DFT results

Compound & Space group & Case & Functional & Remark & Result & observed \\
\hline
RbSrCaO6I & R3 & at 5 GPa & PBEsol & - & volume 15 Å³ per atom & - \\
Sn$_{4}$Se$_{3}$Te & R$\bar{3}$m, No. 166 & +1.5% isotropic strain within the (0001) plane & PBEsol & without LO-TO splitting & top optical phonon 153 cm⁻¹ & - \\
BiMgO$_{3}$ & R$\bar{3}$, No. 148 & +2% isotropic strain within the (10$\bar{1}$0) plane & HISS & - & calculated smallest direct gap 2.925 eV; energy relative to the unstrained cell 9.058 meV/atom; mean in-plane stress, positive in tension 5.438 GPa & - \\
Au$_{2}$Cs$_{3}$Br & Immm, No. 71 & at 4 GPa & HSE06 & - & volume 38 Å³ per atom & - \\
CoNi3V2Si6 & Fmm2 & - & AM05 & - & energy of formation -0.5 eV per atom & - \\
V$_{2}$HfN & P4/nmm, No. 129 & at the lattice parameters of HfTa$_{2}$N & PBEsol+DMFT & - & largest lasting moment of a d shell in the paramagnet 1.343 μB; largest instantaneous moment of a d shell 2.329 μB; mass enhancement of the quasiparticles 2.211 & - \\
MgCd3SeTe3 & Cm & - & PBEsol & - & bulk modulus 42 GPa & - \\
MgBa$_{4}$Te$_{5}$ & I4/mmm, No. 139 & - & r2SCAN & - & energy of formation -1.8 eV per atom & - \\
Zn$_{5}$S$_{2}$Se$_{2}$Te & R3m, No. 160 & - & Stillinger-Weber (force field) & - & elastic constant C44 31.27 GPa; Poisson's ratio (Hill average) 0.324; longitudinal speed of sound in a polycrystal 5.347 km/s; transverse speed of sound in a polycrystal 2.731 km/s; elastic Debye temperature 320.2 K & - \\
Al$_{3}$BP$_{4}$ & P$\bar{4}$m2, No. 115 & - & r2SCAN & - & calculated band gap 1.3 eV & - \\
Ga$_{2}$Mn$_{2}$Ge & P$\bar{3}$m1, No. 164 & - & AM05 & - & volume 14 Å³ per atom & - \\
V2MoCr & F-43m & +1.5% biaxial strain in the (001) plane & HSE12s & - & volume 13 Å³ per atom & - \\
AlInZr$_{2}$ & P4/mmm, No. 123 & - & PBEsol & - & volume 20 Å³ per atom & - \\
NbLi$_{3}$S$_{3}$Te & R3m, No. 160 & - & HSE06 & - & calculated smallest direct gap 3.367 eV & - \\
NbTaSc$_{2}$O$_{8}$ & P2, No. 3 & - & r2SCAN & - & calculated smallest direct gap 4.186 eV & - \\
Ca$_{4}$AsSbO & I4mm, No. 107 & -0.8% isotropic strain within the (100) plane & PBEsol & - & volume 23 Å³ per atom & - \\
Mo$_{4}$Ta$_{2}$Nb$_{3}$ & P$\bar{3}$m1, No. 164 & - & PBEsol & - & calculated band gap 0.0 eV & - \\
Ni$_{2}$Ge & Pmmn, No. 59 & - & TM & - & density of states within about 0.2 eV of the Fermi level 0.404 states/eV per atom & - \\
Li5Pd & P-62m & - & PBEsol & - & bulk modulus 28 GPa & - \\
BN & F$\bar{4}$3m, No. 216 & shear strain of +0.75% between the [110] and [001] directions & PBEsol & - & calculated band gap 4.3 eV & unstrained BN (cubic, F-43m): band gap 6.0 eV (uncertainty 0.5 eV, X-ray emission spectra) \\
CsCl-type AgMg & - & - & r2SCAN-L & - & volume 18 Å³ per atom & volume 18.16 Å³/atom (diffraction) \\
NaLi2Sb & Fm-3m & - & HSE12 & - & calculated smallest direct gap 2.648 eV & - \\
half-Heusler ZnLiAs & - & - & AM05 & - & lowest optical phonon at the zone centre (negative if imaginary) 199.8 cm⁻¹ & - \\
TiTa2W3 & P2/m & - & PBEsol & - & density of states within about 0.2 eV of the Fermi level 0.971 states/eV per atom; shear modulus (Hill average) 83.11 GPa; Young's modulus (Hill average) 223.9 GPa; Drude plasma energy (mean over directions) 6.444 eV; resistivity times mean free path, ρλ (mean over directions) 7.044 10⁻¹⁶ Ω m²; Poisson's ratio (Hill average) 0.347 & - \\